Calculated properties

According to PET-OMat-S (machine-learned potential), wurtzite indium mononitride (+2.4% (0001) biaxial strain) has a volume of 17 Å³ per atom. When unstrained InN (P63mc) is measured, the volume is 15.39 Å³/atom (diffraction). According to PBEsol, D019 Ti3Ga (P63/mmc) has a volume of 16 Å³ per atom. Experimentally, it has a volume of 16.54 Å³/atom (diffraction). According to LDA, scandium orthoaluminate (R3m) has a volume of 11 Å³ per atom. Experimentally, ScAlO3 (Pnma) has a volume of 9.30 Å³/atom (293 K, diffraction). At the PBE level, Cs$_2$PbHgBr$_6$ (P4/mmm) (1.5 GPa) shows a volume of 38 Å³ per atom. According to MACE-MPA-0 (machine-learned potential), Co2GeSi (P21) has a volume of 12 Å³ per atom. At the PBE+D3(BJ) level, α-CsPbI3 (Pm-3m) shows a volume of 51 Å³ per atom. Experimentally, CsPbI3 (Pnma) has a volume of 47.46 Å³/atom (295 K, diffraction). At the MACE-MPA-0 (machine-learned potential) level, PdNi2Si3 (P4mm) (+2% uniaxial strain along [100]) shows a volume of 12 Å³ per atom. According to WC, germanium carbide (Cm) has a volume of 12 Å³ per atom.